How well do first-principles methods describe ThIr3B2 (P6/mmm)?

### Lattice constant c
| source | value | notes |
|---|---|---|
| r2SCAN | 3.232 Å | calculated |
| experiment | 3.23 Å | diffraction |

### Volume
| source | value | notes |
|---|---|---|
| r2SCAN+rVV10 | 13.83 Å³/atom | calculated |
| PBE | 14.07 Å³/atom | calculated |
| LDA | 13.47 Å³/atom | calculated |
| PBEsol | 13.68 Å³/atom | calculated |
| r2SCAN | 13.94 Å³/atom | calculated |
| PET-MAD-S 1.6 (machine-learned potential) | 13.94 Å³/atom | calculated |
| experiment | 13.84 Å³/atom | diffraction |

### Lattice constant a
| source | value | notes |
|---|---|---|
| r2SCAN | 5.465 Å | calculated |
| experiment | 5.449 Å | diffraction |

### Band gap
| source | value | notes |
|---|---|---|
| optB88-vdW | 0.00 eV | calculated |
| r2SCAN | 0.00 eV | calculated |
| PBEsol | 0.00 eV | calculated |
| LDA | 0.00 eV | calculated |
| rSCAN | 0.00 eV | calculated |
| r2SCAN+rVV10 | 0.00 eV | calculated |
| PBE | 0.00 eV | calculated |
| experiment | 0 eV | hP6 (CaCu5 type), a metal, no gap |